How well do first-principles methods describe SmCuSn (P63mc)?

### Lattice constant c
| source | value | notes |
|---|---|---|
| measured | 7.461 Å | single crystal, single-crystal X-ray diffraction |
| GGA-PBEsol | 7.475 Å | calculated |

### Lattice constant a
| source | value | notes |
|---|---|---|
| measured | 4.551 Å | single crystal, single-crystal X-ray diffraction |
| GGA-PBEsol | 4.556 Å | calculated |